DFT results

r2SCAN+D3(BJ) predicts that Bi4Sb2Se3Te6 in P3m1 has a calculated largest spacing between adjacent energy levels near the Fermi level of 0.528 eV and a calculated electronic gap between occupied and empty levels of 0.528 eV.

r2SCAN meta-GGA predicts that the neutral Cu interstitial in ordered In0.2Ga0.2Al0.6As in Cm (periodic cell with 30 atoms) has a calculated largest spacing between adjacent energy levels near the Fermi level of 1.467 eV and a calculated electronic gap between occupied and empty levels of 0.000 eV.

r2SCAN meta-GGA predicts that I incorporated on the Te sublattice (site 1 of 2) in ordered CuAlSe0.5Te1.5 in C2 (with 16.7% iodine) has a calculated largest spacing between adjacent energy levels near the Fermi level of 0.999 eV and a calculated electronic gap between occupied and empty levels of 0.000 eV.

CAM-B3LYP gives ordered Mg0.5Zn0.5S0.875Se0.125 in Pm a calculated largest spacing between adjacent energy levels near the Fermi level of 5.961 eV and a calculated electronic gap between occupied and empty levels of 5.961 eV.

HSE06 hybrid DFT predicts that a neutral Se antisite on the Te site (site 1 of 4) in Cd6SSeTe4 in P3m1 (periodic cell with 36 atoms) has a calculated largest spacing between adjacent energy levels near the Fermi level of 1.048 eV and a calculated electronic gap between occupied and empty levels of 1.048 eV.

M06-SX predicts that a neutral Cd antisite on the Te site (next to 6 Pb) in Pb2CdSeTe2 in P3m1 (periodic cell with 24 atoms) has a calculated largest spacing between adjacent energy levels near the Fermi level of 0.569 eV and a calculated electronic gap between occupied and empty levels of 0.000 eV.

HSE06 hybrid DFT gives nickel orthovanadate in Cmce a calculated largest spacing between adjacent energy levels near the Fermi level of 3.678 eV, a calculated electronic gap between occupied and empty levels of 3.678 eV and a max. atomic spin moment m_s of 1.734 μ_B. As measured, it has a band gap of 2.35 eV (Kagome staircase, commensurate antiferromagnetic state, single crystal, 1.6 K, optical absorption) and an ordered moment of 2.28 μB (single crystal, for Ni, 0.1 K, single-crystal neutron diffraction).

HSE06 hybrid DFT predicts that a neutral vacant Ga site (next to 2 As and 2 P) in ordered GaP0.75As0.25 in P222_1 (periodic cell with 32 atoms) has a calculated largest spacing between adjacent energy levels near the Fermi level of 1.503 eV and a calculated electronic gap between occupied and empty levels of 0.000 eV. Measurements on GaP0.75As0.25 (alloy, F-43m) find a band gap of 2.12 eV (300 K, indirect, single-crystal epitaxial film, optical measurement).